According to r²SCAN, TiMoCN in R3m, rhombohedral has a density of states N(E) averaged over approximately E$_{F}$ ± 0.2 eV of 0.376 states/eV per atom and a mean carrier speed at the Fermi energy of 5.397 10⁵ m/s.
At the SevenNet-l3i5 (machine-learned potential) level, TiSO5 in Pnma shows a V/N of 14 Å^3/atom. In experiments on TiSO5 (Pnma), the volume is 12.95 Å³/atom (298 K, diffraction).
At the PBE level, Ru$_{2}$Pt$_{2}$GeSi$_{3}$ in Pm, monoclinic shows an E$_{form}$ of -0.6 eV atom⁻¹.
According to PET-OMAD-S (machine-learned potential), ordered Zr$_{0.5}$Ti$_{0.5}$N in P3m1, trigonal (-0.5% equibiaxial strain in (0001)) has a strain energy per atom of 0.621 meV atom⁻¹ and an average in-plane normal stress (+ tensile, − compressive) of -1.922 GPa.
At the SevenNet-l3i5 (machine-learned potential) level, Ga5AlN6 in Cm (+2.4% biaxial strain in the (010) plane) shows a V/N of 12 Å^3/atom.
At the PET-OMat-S (machine-learned potential) level, MnFe$_{2}$Pd$_{4}$Ni$_{5}$ in P4mm, tetragonal (-2.4% equibiaxial strain in (110)) shows a V/N of 12 Å^3/atom.
According to PBE, Zr2V in P-6m2 (on the lattice of Ti2V) has a density of states N(E) averaged over approximately E$_{F}$ ± 0.2 eV of 1.085 states/eV per atom and a mean carrier speed at the Fermi energy of 3.108 10⁵ m/s.
According to PBEsol, BaHfSe$_{2}$ in R3m, rhombohedral has an E$_{form}$ of -0.9 eV atom⁻¹.